DD-r²SCANH run on Cs2K2ZnSb2 (space group #166) finished: calculated E_g (direct) = 2.296 eV
r²SCAN+D4 run on Cu3AgCl4 (space group #121), +1.6% biaxial strain in the (001) plane, other dimensions held finished: calculated E_g (direct) = 0.724 eV
HSE run on Bi2LuO4F (space group C2/m) finished: calculated E_g (direct) = 3.953 eV
r²SCAN+D3(BJ)-ATM+SOC run on LaLu3N2Se2F2 (space group #8), +1% biaxial strain in the (010) plane finished: calculated E_g (direct) = 2.099 eV
HSE run on YLuV2O8 (space group #82) finished: calculated E_g (direct) = 4.283 eV
HSEsol run on TiRu2Si (space group Fm-3m) finished: calculated E_g (direct) = 1.228 eV
optB88-vdW run on BiSbIn2O6 (space group #31), +2% uniaxial strain along [001] finished: calculated E_g (direct) = 1.895 eV
MS2 run on PbGeS2 (space group R-3m) finished: calculated E_g (direct) = 0.184 eV
rev-vdW-DF2 run on NaScAg2Cl6 (space group #146) finished: calculated E_g (direct) = 2.711 eV
B1WC run on SnSi3 (space group #59), -0.75% biaxial strain in the (010) plane finished: calculated E_g (direct) = 1.113 eV, strain energy = 1.547 meV per atom, ⟨σ_∥⟩ (tension positive) = -1.311 GPa
TM run on GeC (space group #187) finished: calculated E_g (direct) = 1.403 eV
AM05 run on K2TaNb5O16 (space group P1) finished: calculated E_g (direct) = 3.017 eV
GGA-PBEsol run on Cd5SeTe4 (space group R3m) finished: calculated E_g (direct) = 0.347 eV [lab value: Cd5SeTe4 (alloy, F-43m): band gap = 1.43 eV (photoluminescence)]
r²SCAN+D3(BJ) run on Rb2ZrClI3Br2 (space group #8), +2% uniaxial strain along [001] finished: calculated E_g (direct) = 2.309 eV
GGA-PBEsol run on AgMgRhH6 (space group #216), on the lattice of NaMgRhH6 finished: calculated E_g (direct) = 3.137 eV
DFT-LDA run on AlNbO4 (space group #13), +2% biaxial strain in the (100) plane finished: calculated E_g (direct) = 3.058 eV